Experimentally, ScS (Fm-3m) has a formation enthalpy of -413 kJ/mol (powder, 298 K, mass-loss Knudsen effusion). We ran GGA-PBEsol on rock-salt scandium monosulfide and found that its heat of formation is -2.01 eV per atom. When S1 Ta1 Te1 [P3m1] is calculated with r2SCAN+rVV10, the heat of formation is -0.75 eV per atom. When Bi2 Pd1 Pt1 [P3̄m1] is calculated with r2SCAN+rVV10, the heat of formation is -0.29 eV per atom. We ran r2SCAN+rVV10 on Ca6Sn2O [Fm-3m] and found that its heat of formation is -1.26 eV per atom. We ran r2SCAN+rVV10 on Bi1 S3 Sb3 Te3 [Cm] and found that its heat of formation is -0.23 eV per atom. We ran r2SCAN+rVV10 on Ag2 Ge1 Se4 Zn1 [I4̄] and found that its heat of formation is -0.37 eV per atom. When Bi3 Ca3 Pd2 [Cmcm] is calculated with r2SCAN+rVV10, the heat of formation is -0.83 eV per atom. When H1 I2 Pr1 [R3m] is calculated with r2SCAN meta-GGA, the heat of formation is -1.44 eV per atom. We ran r2SCAN+rVV10 on SrPt4As6 [C2/c] and found that its heat of formation is -0.76 eV per atom. We ran r2SCAN+rVV10 on Gd3CuO6 [P-1] and found that its heat of formation is -3.03 eV per atom. When In1 N1 Sc2 [Cmcm] is calculated with r2SCAN meta-GGA, the heat of formation is -1.29 eV per atom. We ran r2SCAN meta-GGA on Ga7 Mn1 O28 Si8 [P1] and found that its heat of formation is -2.56 eV per atom. When CdZnSi2As4 [I-4] is calculated with r2SCAN+rVV10, the heat of formation is -0.22 eV per atom. We ran r2SCAN meta-GGA on N4 Ti2 Zr1 [Cmcm] and found that its heat of formation is -1.73 eV per atom. We ran r2SCAN meta-GGA on Cr3GaC2 [P63/mmc] (no spin) and found that its heat of formation is 0.08 eV per atom. We ran r2SCAN+rVV10 on YPS [Pnma] and found that its heat of formation is -1.84 eV per atom.